formula; space group; theory; result; measured
Na2BeSiO4; P2_1/c, No. 14; Boltzmann equation in r²SCAN; "share of the lattice thermal conductivity that is tunnelling between modes at 300 K by the Boltzmann equation in r2SCAN 15.28 %; ratio of the lattice thermal conductivity in r2SCAN at 300 K in the best direction to that in the worst 1.21; lattice thermal conductivity in r2SCAN at 300 K in the worst direction 3.98 W/(m K); mean width of the phonons, as a share of their frequency, in r2SCAN at 300 K 2.1 %; mean lattice thermal conductivity at 300 K by the Boltzmann equation in r2SCAN 4.34 W/(m K)"; -
BaCu2GeS4; P3_121, No. 152; Boltzmann equation in r²SCAN; "share of the lattice thermal conductivity that is tunnelling between modes at 300 K by the Boltzmann equation in r2SCAN 11.00 %; ratio of the best direction's lattice thermal conductivity to the worst's at 300 K by the Boltzmann equation in r2SCAN 1.08; lattice thermal conductivity in its worst direction at 300 K by the Boltzmann equation in r2SCAN 1.71 W/(m K); mean width of the phonons, as a share of their frequency, at 300 K by the Boltzmann equation in r2SCAN 4.60 %; mean lattice thermal conductivity in r2SCAN at 300 K 1.8 W/(m K)"; -
La2InTe; Cmcm, No. 63; Boltzmann equation in r²SCAN; "share of the lattice thermal conductivity that is tunnelling between modes at 300 K by the Boltzmann equation in r2SCAN 2.26 %; mean width of the phonons, as a share of their frequency, at 300 K by the Boltzmann equation in r2SCAN 0.89 %"; -
wurtz-kesterite Li2ZnGeSe4; -; Boltzmann equation in r²SCAN; "share of the lattice thermal conductivity that is tunnelling between modes at 300 K by the Boltzmann equation in r2SCAN 2.34 %; ratio of the best direction's lattice thermal conductivity to the worst's at 300 K by the Boltzmann equation in r2SCAN 1.18; lattice thermal conductivity in its worst direction at 300 K by the Boltzmann equation in r2SCAN 3.99 W/(m K); mean width of the phonons, as a share of their frequency, at 300 K by the Boltzmann equation in r2SCAN 1.38 %; mean lattice thermal conductivity at 300 K by the Boltzmann equation in r2SCAN 4.31 W/(m K); mean lattice thermal conductivity in r2SCAN at 300 K in grains of 20 nm 1.21 W/(m K)"; -
zinc-blende AlAs; -; Boltzmann equation in r²SCAN; "share of the lattice thermal conductivity that is tunnelling between modes at 300 K by the Boltzmann equation in r2SCAN 0.32 %; ratio of the best direction's lattice thermal conductivity to the worst's at 300 K by the Boltzmann equation in r2SCAN 1.00; lattice thermal conductivity in its worst direction at 300 K by the Boltzmann equation in r2SCAN 101.93 W/(m K); mean width of the phonons, as a share of their frequency, in r2SCAN at 300 K 0.3 %; mean lattice thermal conductivity at 300 K by the Boltzmann equation in r2SCAN 101.93 W/(m K)"; thermal conductivity 91 W/(m K) (300 K, handbook value)
TlCrSnS4; Pm; Boltzmann equation in r²SCAN+rVV10; "share of the lattice thermal conductivity that is tunnelling between modes at 300 K by the Boltzmann equation in r2SCAN 3.95 %; mean width of the phonons, as a share of their frequency, at 300 K by the Boltzmann equation in r2SCAN 1.95 %"; -
Ca2Sn3O8; C2/m, No. 12; Boltzmann equation in r²SCAN; "share of the lattice thermal conductivity that is tunnelling between modes at 300 K by the Boltzmann equation in r2SCAN 2.56 %; ratio of the best direction's lattice thermal conductivity to the worst's at 300 K by the Boltzmann equation in r2SCAN 1.75; lattice thermal conductivity in its worst direction at 300 K by the Boltzmann equation in r2SCAN 7.33 W/(m K); mean width of the phonons, as a share of their frequency, at 300 K by the Boltzmann equation in r2SCAN 1.28 %; mean lattice thermal conductivity in r2SCAN at 300 K 10.5 W/(m K)"; -
fluorcaphite (SrCa4(PO4)3F); -; Boltzmann equation in r²SCAN; "share of the lattice thermal conductivity that is tunnelling between modes at 300 K by the Boltzmann equation in r2SCAN 43.21 %; ratio of the lattice thermal conductivity in r2SCAN at 300 K in the best direction to that in the worst 1.21; lattice thermal conductivity in r2SCAN at 300 K in the worst direction 1.37 W/(m K); mean width of the phonons, as a share of their frequency, in r2SCAN at 300 K 3.3 %; mean lattice thermal conductivity at 300 K by the Boltzmann equation in r2SCAN 1.47 W/(m K)"; -
Mg2SnGeP4; I-4, No. 82; Boltzmann equation in r²SCAN; "share of the lattice thermal conductivity that is tunnelling between modes at 300 K by the Boltzmann equation in r2SCAN 0.57 %; ratio of the best direction's lattice thermal conductivity to the worst's at 300 K by the Boltzmann equation in r2SCAN 1.09; lattice thermal conductivity in r2SCAN at 300 K in the worst direction 17.7 W/(m K); mean width of the phonons, as a share of their frequency, at 300 K by the Boltzmann equation in r2SCAN 0.72 %; mean lattice thermal conductivity at 300 K by the Boltzmann equation in r2SCAN 18.29 W/(m K)"; -
Sc2SeS2; Immm, No. 71; Boltzmann equation in r²SCAN; "share of the lattice thermal conductivity that is tunnelling between modes at 300 K by the Boltzmann equation in r2SCAN 1.46 %; ratio of the best direction's lattice thermal conductivity to the worst's at 300 K by the Boltzmann equation in r2SCAN 1.73; lattice thermal conductivity in its worst direction at 300 K by the Boltzmann equation in r2SCAN 7.43 W/(m K); mean width of the phonons, as a share of their frequency, in r2SCAN at 300 K 1.4 %; mean lattice thermal conductivity at 300 K by the Boltzmann equation in r2SCAN 9.99 W/(m K)"; -
MgCN2; R-3m; Boltzmann equation in r²SCAN+rVV10; "share of the lattice thermal conductivity that is tunnelling between modes at 300 K by the Boltzmann equation in r2SCAN 1.23 %; ratio of the best direction's lattice thermal conductivity to the worst's at 300 K by the Boltzmann equation in r2SCAN 1.09; lattice thermal conductivity in its worst direction at 300 K by the Boltzmann equation in r2SCAN 25.35 W/(m K); mean width of the phonons, as a share of their frequency, at 300 K by the Boltzmann equation in r2SCAN 1.12 %; mean lattice thermal conductivity in r2SCAN with dispersion forces at 300 K 26.1 W/(m K)"; -
Li4Ta3NbO12; R3, No. 146; Boltzmann equation in r²SCAN; "share of the lattice thermal conductivity that is tunnelling between modes at 300 K by the Boltzmann equation in r2SCAN 13.00 %; ratio of the best direction's lattice thermal conductivity to the worst's at 300 K by the Boltzmann equation in r2SCAN 1.21; lattice thermal conductivity in its worst direction at 300 K by the Boltzmann equation in r2SCAN 4.28 W/(m K); mean width of the phonons, as a share of their frequency, at 300 K by the Boltzmann equation in r2SCAN 2.70 %; mean lattice thermal conductivity in r2SCAN at 300 K 4.59 W/(m K)"; -
zinc-blende MgTe; -; Boltzmann equation in r²SCAN; "share of the lattice thermal conductivity that is tunnelling between modes at 300 K by the Boltzmann equation in r2SCAN 1.00 %; ratio of the best direction's lattice thermal conductivity to the worst's at 300 K by the Boltzmann equation in r2SCAN 1.00; lattice thermal conductivity in its worst direction at 300 K by the Boltzmann equation in r2SCAN 18.13 W/(m K); mean width of the phonons, as a share of their frequency, at 300 K by the Boltzmann equation in r2SCAN 0.80 %; mean lattice thermal conductivity in r2SCAN at 300 K 18.0 W/(m K)"; -
CdP2; I4122; Boltzmann equation in r²SCAN+rVV10; "share of the lattice thermal conductivity that is tunnelling between modes at 300 K by the Boltzmann equation in r2SCAN 1.30 %; ratio of the best direction's lattice thermal conductivity to the worst's at 300 K by the Boltzmann equation in r2SCAN 1.67; lattice thermal conductivity in its worst direction at 300 K by the Boltzmann equation in r2SCAN 4.54 W/(m K); mean width of the phonons, as a share of their frequency, at 300 K by the Boltzmann equation in r2SCAN 1.52 %; mean lattice thermal conductivity at 300 K by the Boltzmann equation in r2SCAN 5.56 W/(m K)"; CdP2 (P43212): thermal conductivity 15 W/(m K) (single crystal, 300 K)
Ag2CdGeTe4; I-4; Boltzmann equation in r²SCAN+rVV10; "share of the lattice thermal conductivity that is tunnelling between modes at 300 K by the Boltzmann equation in r2SCAN 11.91 %; ratio of the best direction's lattice thermal conductivity to the worst's at 300 K by the Boltzmann equation in r2SCAN 1.08; lattice thermal conductivity in its worst direction at 300 K by the Boltzmann equation in r2SCAN 0.78 W/(m K); mean width of the phonons, as a share of their frequency, at 300 K by the Boltzmann equation in r2SCAN 5.36 %; mean lattice thermal conductivity at 300 K by the Boltzmann equation in r2SCAN 0.82 W/(m K); mean lattice thermal conductivity in r2SCAN with dispersion forces at 300 K in grains of 20 nm 0.435 W/(m K)"; -
BiScTeO6; P-31c, No. 163; Boltzmann equation in r²SCAN+rVV10; "share of the lattice thermal conductivity that is tunnelling between modes at 300 K by the Boltzmann equation in r2SCAN 9.53 %; ratio of the best direction's lattice thermal conductivity to the worst's at 300 K by the Boltzmann equation in r2SCAN 1.11; lattice thermal conductivity in its worst direction at 300 K by the Boltzmann equation in r2SCAN 3.93 W/(m K); mean width of the phonons, as a share of their frequency, at 300 K by the Boltzmann equation in r2SCAN 1.71 %; mean lattice thermal conductivity at 300 K by the Boltzmann equation in r2SCAN 4.21 W/(m K)"; -
SrMg3SiN4; I4_1/a, No. 88; Boltzmann equation in r²SCAN; "share of the lattice thermal conductivity that is tunnelling between modes at 300 K by the Boltzmann equation in r2SCAN 23.68 %; ratio of the best direction's lattice thermal conductivity to the worst's at 300 K by the Boltzmann equation in r2SCAN 1.04; lattice thermal conductivity in r2SCAN at 300 K in the worst direction 3.50 W/(m K); mean width of the phonons, as a share of their frequency, at 300 K by the Boltzmann equation in r2SCAN 1.44 %; mean lattice thermal conductivity at 300 K by the Boltzmann equation in r2SCAN 3.55 W/(m K)"; -
perovskite MnVO3; -; Boltzmann equation in r²SCAN; "share of the lattice thermal conductivity that is tunnelling between modes at 300 K by the Boltzmann equation in r2SCAN 20.80 %; mean width of the phonons, as a share of their frequency, at 300 K by the Boltzmann equation in r2SCAN 3.46 %"; -
AgZn2InTe4; I-42m, No. 121; Boltzmann equation in r²SCAN; "share of the lattice thermal conductivity that is tunnelling between modes at 300 K by the Boltzmann equation in r2SCAN 2.00 %; ratio of the best direction's lattice thermal conductivity to the worst's at 300 K by the Boltzmann equation in r2SCAN 1.07; lattice thermal conductivity in its worst direction at 300 K by the Boltzmann equation in r2SCAN 3.63 W/(m K); mean width of the phonons, as a share of their frequency, at 300 K by the Boltzmann equation in r2SCAN 1.70 %; mean lattice thermal conductivity in r2SCAN at 300 K 3.8 W/(m K)"; -
La4O4SeS2; Amm2, No. 38; Boltzmann equation in r²SCAN; "share of the lattice thermal conductivity that is tunnelling between modes at 300 K by the Boltzmann equation in r2SCAN 3.02 %; ratio of the best direction's lattice thermal conductivity to the worst's at 300 K by the Boltzmann equation in r2SCAN 2.07; lattice thermal conductivity in r2SCAN at 300 K in the worst direction 3.87 W/(m K); mean width of the phonons, as a share of their frequency, at 300 K by the Boltzmann equation in r2SCAN 1.67 %; mean lattice thermal conductivity at 300 K by the Boltzmann equation in r2SCAN 6.28 W/(m K)"; -
Ruddlesden-Popper Ba2ZrO4; -; Boltzmann equation in r²SCAN+rVV10; "share of the lattice thermal conductivity that is tunnelling between modes at 300 K by the Boltzmann equation in r2SCAN 7.57 %; ratio of the best direction's lattice thermal conductivity to the worst's at 300 K by the Boltzmann equation in r2SCAN 1.31; lattice thermal conductivity in its worst direction at 300 K by the Boltzmann equation in r2SCAN 3.36 W/(m K); mean width of the phonons, as a share of their frequency, at 300 K by the Boltzmann equation in r2SCAN 4.05 %; mean lattice thermal conductivity in r2SCAN with dispersion forces at 300 K 4.05 W/(m K)"; -
BaIn2Sb4; Pnma, No. 62; Boltzmann equation in r²SCAN; "share of the lattice thermal conductivity that is tunnelling between modes at 300 K by the Boltzmann equation in r2SCAN 13.49 %; ratio of the best direction's lattice thermal conductivity to the worst's at 300 K by the Boltzmann equation in r2SCAN 3.01; lattice thermal conductivity in its worst direction at 300 K by the Boltzmann equation in r2SCAN 0.44 W/(m K); mean width of the phonons, as a share of their frequency, at 300 K by the Boltzmann equation in r2SCAN 2.04 %; mean lattice thermal conductivity at 300 K by the Boltzmann equation in r2SCAN 0.82 W/(m K)"; thermal conductivity 1.7 W/(m K) (298 K, total, ingot sample, p-type)
EuCd2I6; R-3m, No. 166; Boltzmann equation in r²SCAN+rVV10; "share of the lattice thermal conductivity that is tunnelling between modes at 300 K by the Boltzmann equation in r2SCAN 11.50 %; mean width of the phonons, as a share of their frequency, at 300 K by the Boltzmann equation in r2SCAN 6.38 %"; -
BaSr2O3; P-3m1, No. 164; Boltzmann equation in r²SCAN; "share of the lattice thermal conductivity that is tunnelling between modes at 300 K by the Boltzmann equation in r2SCAN 6.23 %; ratio of the best direction's lattice thermal conductivity to the worst's at 300 K by the Boltzmann equation in r2SCAN 1.02; lattice thermal conductivity in r2SCAN at 300 K in the worst direction 4.16 W/(m K); mean width of the phonons, as a share of their frequency, at 300 K by the Boltzmann equation in r2SCAN 3.79 %; mean lattice thermal conductivity at 300 K by the Boltzmann equation in r2SCAN 4.21 W/(m K)"; -